crystal; space group; case; theory; volume [Å³ per atom]; observed
orthorhombic ScBiCu2Se4; Amm2, orthorhombic; -; r²SCAN; 25.1; -
tetragonal ZrCs2Br5Cl; I4mm, tetragonal; -; PBEsol; 34.4; -
trigonal ordered MgS0.125Se0.875; P3m1, trigonal; -; r²SCAN; 25.7; -
tetragonal SO2; I41/amd, tetragonal; -; rev-vdW-DF2; 11.1; SO2 (Aea2): volume = 18.45 Å³/atom (143 K, diffraction)
monoclinic ordered Ba0.25Sr0.75AuPb; C2/m, monoclinic; -; vdW-DF2; 33.5; -
monoclinic C16F8I2; P21/c, monoclinic; -; PET-MAD-S 1.6+D3(BJ) (machine-learned potential); 15.1; volume = 15.33 Å³/atom (123 K, diffraction)
orthorhombic SnW3Ti2; Cmmm, orthorhombic; -; PBEsol; 16.3; -
Cu3ZnAl2; Cmmm; -; PBEsol; 12.7; -
NiAs-type TiTe; -; external pressure of 3 GPa; optB86b-vdW; 20.3; TiTe (P63/mmc) at ambient pressure: volume = 20.34 Å³/atom (diffraction)
tetragonal ordered PbSe0.5S0.5; P4/mmm, tetragonal; -; CAM-B3LYP; 28.8; -
tetragonal SiO2; I41/amd, tetragonal; initial space group I41/amd; r²SCAN; 19.9; SiO2 (P3221): volume = 12.56 Å³/atom (diffraction)
rhombohedral ordered Sn0.5Ge0.5Bi2Se4; R3m, rhombohedral; -; MACE-MPA-0 (machine-learned potential); 32.0; -